Simulation summary

orthorhombic AgGaSSe [I2_12_12_1, No. 24] (using the AgInSSe cell parameters) was studied in CAM-B3LYP, where its calculated direct gap Eg,dir equals 3.918 eV. When AgGaSSe (alloy, I-42d) is measured, the band gap is 2.33 eV (nanostructure, UV-vis absorption edge extrapolation).